Within r2SCAN, Sr3LaZnRuO8 (Amm2) is found to have an atomic volume of 14 A^3/atom.

Within r2SCAN+U, monoclinic Fe7Ca2O11 (C2/m, monoclinic) is found to have an atomic volume of 11 A^3/atom.

Within r2SCAN+rVV10, orthorhombic BiPbO2Cl (Cmcm, orthorhombic) is found to have an atomic volume of 19 A^3/atom. Measurements on BiPbO2Cl (Cmcm) find a volume of 19.49 Å³/atom (diffraction).

2Ha-TaSe2 was studied in r2SCAN+rVV10, where its atomic volume equals 22 A^3/atom. Experiment gives it a volume of 21.58 Å³/atom (diffraction).